First-principles data

Task: estimate the GGA-PBEsol result for Cd3In4La4Mg4Zn (P-43m).
Answer: bulk modulus B0 55 GPa

Q: What does PET-OMat-S (machine-learned potential) give for Mg4Nb4FeRu3Ni4 (P-43m)?
A: The isotropic shear modulus μ (Hill approximation) is 46.34 GPa, the Hill-averaged Young's modulus is 126.6 GPa, the maximum zone-centre vibrational frequency of the computational cell is 329.3 cm^-1, the E_mix (ref. MgNbRuNi and MgNbFeNi, both F-43m) is 0.227 meV per atom, the Poisson's ratio from the Hill-averaged bulk and shear moduli is 0.366 and the speed of sound (longitudinal, polycrystalline) is 5.399 km s⁻¹.

Q: What does LDA give for the (11-20) surface of CsFeGaF6 (P312) (10.8 Å film)?
A: The work function is 3.8 eV.

Q: What does rVV10 give for a substitutional Y impurity at the Ta site in SSe7Sn3Ta (P3m1) (1 in 4)?
A: The substitutional energy is -3.2 eV.

Task: estimate the HSE result for a (0 1 0)-oriented Ga3NP2 surface (Imm2) (5.5 Å film).
Answer: computed minimum direct band gap 1.364 eV

Q: What does r²SCAN give for a (1 0 0)-oriented NiP3W2 surface (C2/m) (6.1 Å film)?
A: The density of states within about 0.2 eV of the Fermi energy is 0.733 states/eV per atom.

Q: What does GGA-PBEsol give for a (1 0 0)-oriented AsLaPdRhSb surface (P4/nmm) (4.5 Å film)?
A: The surface energy σ is 1.0 J/m^2.

Task: estimate the HSE result for Ag2CdGeS3Te (P1).
Answer: computed E_gap 1.7 eV

Q: What does WC give for a (10-11)-oriented nickel stannate surface (R-3) (8.6 Å film)?
A: The total magnetic moment per atom is 0.4 μ_B/atom.

Q: What does AM05 give for the (100) surface of AlAsO4 (P21) (8.9 Å film) (remark: doubtful: it includes the strain energy of another functional's geometry)?
A: The surface energy σ is 1.7 J/m^2.

When Nb2O5 (C2/c) is measured, the volume is 11.91 Å³/atom (diffraction).
Q: What does OFR2 give for niobium pentoxide (C2/m) (remark: doubtful: it relaxed to a cell whose proportions differ from the given one's by over 8%)?
A: The volume is 17 Å3/atom.

Experimentally, undoped GeO2 (rutile, P42/mnm) has an optical gap of 5.35 eV (direct-allowed transition).
Task: estimate the HISS result for In substituting for Ge in GeO2 (Ama2) (1 in 12) (remark: doubtful).
Answer: computed max. energy gap near EF 3.394 eV

Task: estimate the r²SCAN result for Hg4MgS4Te (I-4m2).
Answer: volume 27 Å3/atom

Q: What does TASK give for the (100) surface of Hf2TiN (Immm) (11.3 Å film)?
A: The density of states within about 0.2 eV of the Fermi energy is 0.705 states/eV per atom.

Q: What does PET-OMAD-S (machine-learned potential) give for neutral Sn on the Pd site in Ni2PdSn4 (R-3m) (28-atom cell, from the pure elements)?
A: The formation energy E_f is 1.3 eV.

Q: What does MACE-MPA-0+D3(BJ) (machine-learned potential) give for a neutral S-on-Au antisite (site 1 of 2) in Tl2Au4S3 (Pmmn) (36-atom cell, from the pure elements)?
A: The formation energy E_f is 0.6 eV.

Task: estimate the GGA-PBEsol result for a (1 0 0)-oriented Cu2Si2Sr surface (I4/mmm) (6.2 Å film).
Answer: work function 3.9 eV

Q: What does HSE give for ClFH4K6 (C2/m)?
A: The formation energy per atom is -0.9 eV/atom.

Task: estimate the r²SCAN+rVV10 result for a neutral vacancy on the Ru sublattice (next to 8 Al, 2 Co and 4 Ru) in Al4Co2NbRu3 (P4mm) (40-atom cell, from the pure elements).
Answer: formation energy E_f 1.8 eV

Q: What does r²SCAN+D3(BJ) give for NbPtS4 (P2/m) (remark: doubtful: the cell and its end members may not have kept one structure)?
A: The E_mix (ref. PtS2 and NbS2, both P-3m1) is 140.2 meV per atom.

Task: estimate the SevenNet-l3i5+D3(BJ) (machine-learned potential) result for Bi3O4S8Sc5 (Imm2).
Answer: formation energy per atom -1.8 eV/atom

Q: What does HSE give for W substituting for Ta in CaTaNO2 (I4/mcm) (1 in 8)?
A: The computed occupied-unoccupied gap is 0.000 eV.

Task: estimate the r²SCAN result for a substitutional Ir impurity at the vanadium site in rutile vanadium dioxide (1 in 8).
Answer: density of states within about 0.4 eV of the Fermi energy 0.338 states/eV per atom, spin polarization near EF 96.67 %, net spin magnetic moment per cell 6 Bohr magnetons and highest spin moment of any atom 1.028 Bohr magnetons

Q: What does PET-OMat-S (machine-learned potential) give for a (11-20)-oriented C2HfSb2Sc3 surface (P3m1) (8.4 Å film)?
A: The surface energy σ is 1.4 J/m^2.